Computed values

* CaCo2As2 (I4/mmm), (100) surface, 4.0 Å film: GGA-PBE work function Φ 4.6 eV
* (100)-oriented MnCoAs surface (Pmm2), 5.3 Å film: LDA total magnetic moment per atom 1.4 μB per atom
* zinc blende aluminum arsenide (F-43m), substitutional Ga impurity at the Al site, 1 in 27: AM05 (remark: doubtful: it includes the strain energy of another functional's geometry) substitution energy E_sub 0.2 eV
* (11-20)-oriented Cd2Zn3S3Se2 surface (R3m), 3.9 Å film: GGA-PBE electron affinity χ 3.4 eV
* tin, (100)-oriented slab, about 9 Å thick: GGA-PBEsol calculated electronic band gap 0.0 eV
* Co4AgPd3 (R-3m): EAM (force field) bulk modulus 186 GPa
* (110)-oriented Na2BrF surface (P4/mmm), 5.6 Å film: GGA-PBE electron affinity χ 2.2 eV
* alpha-quartz silica: HSE06@PBE calculated electronic band gap 7.7 eV; vs observed: band gap = 9.0 eV (quartz, approximate)
* WTiO4 (Cmmm): MACE-MPA-0 (machine-learned potential) (remark: doubtful: it relaxed to a cell whose proportions differ from the given one's by over 8%) atomic volume 12 Å³/atom
* LiFeP (P4/nmm): GGA-PBEsol cell length a 3.660 Å; vs observed: a = 3.696 Å (single crystal)
* WMo2Re2S10 (Cm), 2D sheet, 2 layers: PBE+D3(BJ) cleaving energy 0.5 J/m2
* AuCuSb2 (P-3m1): GGA-PBEsol atomic volume 21 Å³/atom
* CuPt-type In0.5Ga0.5As: GGA-PBE atomic volume 27 Å³/atom
* Hf4NbC5 (I4/mmm): r²SCAN near-Fermi-level density of states (DOS, window half-width ≈ 0.2 eV) 0.187 states/eV per atom
* NaInF4 (R-3m): SevenNet-0 (machine-learned potential) ΔHf -2.6 eV/atom
* Mg2SnSiN4 (I-4): GGA-PBEsol calculated electronic band gap 2.0 eV
* (010)-oriented InGaAlSb3 surface (Imm2), 8.9 Å film: GGA-PBEsol mean distance to the closest neighbouring atom 2.685 Å, vertical distance between the film's topmost and bottommost nuclei 7.323 Å, minimum interatomic distance 2.639 Å
* (001)-oriented pyrite-type ruthenium diselenide surface, 11.9 Å film: HSE06@PBE ionization potential (IP) 5.6 eV
* Fe2CoNi (P4/mmm): AM05 (remark: doubtful: the cell's symmetry or starting geometry may have kept it from a lower structure) near-Fermi-level density of states (DOS, window half-width ≈ 0.2 eV) 1.182 states/eV per atom, spin polarization near the Fermi level -74.52 %, maximum local spin moment 2.705 μB
* GaAsP2Se6 (R3), 2D sheet, 1 layer: HSE06@PBE calculated min. direct gap 1.815 eV
* Ga2NP (P3m1): LDA+SOC near-Fermi-level density of states (DOS, window half-width ≈ 0.4 eV) 0.080 states/eV per atom
* TaWSSe3 (P3m1), substitutional Sb impurity at the W site, 1 in 4: LDA (remark: doubtful: it includes the strain energy of another functional's geometry) substitution energy E_sub 3.9 eV
* WVS4 (P-6m2): GGA-PBE near-Fermi-level density of states (DOS, window half-width ≈ 0.4 eV) 0.297 states/eV per atom, spin polarization near the Fermi level -19.56 %, maximum local spin moment 0.651 μB
* (11-20)-oriented InGaSbAs surface (P3m1), 6.4 Å film: GGA-PBEsol electron affinity χ 4.6 eV